Crystal; Symmetry; System; Theory; Calculated band gap [eV]; experiment
VAuO3; R-3; -; PBEsol; 0.44; -
C5H8N4O4; Cc; at 2 GPa; MGGAC; 4.12; -
HfMo4SiN2; P-6m2; -; PBEsol+DMFT; 0.00; -
Ag2Au5Mg; I4/mmm; -0.75% equibiaxial strain in (100); MS-B86bl; 0.00; -
Hf2Te; C2/m; +1% equibiaxial strain in (001); HSE06; 0.00; -
scheelite-type lutetium orthovanadate; I41/a; -; LAK; 3.05; LuVO4 (I41/amd): band gap = 3.87 eV (luminescence excitation spectra)
TiNbSb; Pnma; -; WC; 0.00; -
Ta2V; I4/mmm; -; HSE06; 0.00; -
Ti2ZrHfO8; P-42m; -; DSH; 4.77; -
alpha-Ti3C2Si; -; shear strain of +2.25% between the [11-20] and [0001] directions; rSCAN; 0.00; unstrained Ti3C2Si (P63/mmc): band gap = 0 eV (a metal, no gap)
Pb3Te2Br2; C2/m; +0.75% equibiaxial strain in (001); HSE06; 1.60; -
Al5InAs5Sb; Cm; -; HSE06; 1.69; -